Within PBEsol, Mg2Nb2O7 in C2/m is found to have a static dielectric constant of 18.6.

Within r2SCAN, CaZnOS in P63mc (-1.5% [11-20] uniaxial strain) is found to have a volume of 17.2 Å³/atom.

CsLiSeO4 in F-43m was studied in MACE-MPA-0+D3(BJ) (machine-learned potential), where its lowest optical phonon at the zone centre (negative if imaginary) equals -91.38 cm⁻¹.

Within r²SCAN+D3(BJ), K2RuO2Cl4 in I4/mmm (remark: without LO-TO splitting) is found to have a highest zone-center phonon frequency of 909 cm-1.

Within r2SCAN, In5N4P in R3m (20 GPa) is found to have a volume of 15.2 Å³/atom.

Within HSE06, ScAuC2 in Amm2 is found to have a formation energy of 0.37 eV/atom.

Experimentally, Ti2S (Pnnm) has a volume of 14.72 Å³/atom (diffraction). Within PBEsol, Ti2S in P-3m1 is found to have a volume of 15.7 Å³/atom.

WZr2TiN2 in Amm2 was studied in LAK (remark: doubtful: it includes the strain energy of another functional's geometry), where its formation energy equals -0.98 eV/atom.